Calculated properties

* CuPt-type InGaAs₂, +4.5% (0001) biaxial strain: r2SCAN+D3(BJ) atomic volume 27 Å3/atom
* CrTiRu₂O₈ [P2/m]: DFT (PBE) (remark: doubtful) atomic volume 10 Å3/atom
* NaLiY₂Te₄ [Cm]: SevenNet-l3i5 (machine-learned potential) atomic volume 31 Å3/atom
* willemite-II Si₃N₄, at a pressure of 4 GPa: DFT (PBEsol) atomic volume 9 Å3/atom [lab value: Si3N4 (P63/m) at ambient pressure: volume 10.39 Å³/atom (200 K, diffraction)]
* zircon-type BNbO₄: SevenNet-0 (machine-learned potential) atomic volume 9 Å3/atom [lab value: volume 8.81 Å³/atom (diffraction)]
* Nb₄AlC₃ MAX phase, at a pressure of 2 GPa: DFT (PBEsol) atomic volume 13 Å3/atom
* Ag₃In [P6̄m2]: r2SCAN meta-GGA atomic volume 19 Å3/atom [lab value: Ag3In (Pm-3m): volume 17.79 Å³/atom (diffraction)]
* InCl [Pm3̄m]: DFT (PBE) atomic volume 28 Å3/atom [lab value: InCl (P213): volume 29.56 Å³/atom (diffraction)]
* HfTiO₄ [P2/c], -0.8% (001) biaxial strain: DFT (PBE) atomic volume 11 Å3/atom
* PdPb₂ [I4/mcm], +1% (001) biaxial strain: optB86b-vdW atomic volume 24 Å3/atom [lab value: unstrained PdPb2 (I4/mcm): volume 22.95 Å³/atom (diffraction)]
* MoOsHgZn [P4mm], at 8 GPa: DFT (PBEsol) atomic volume 15 Å3/atom
* CaCrNbO5 [C2/c]: PBE+U atomic volume 14 Å3/atom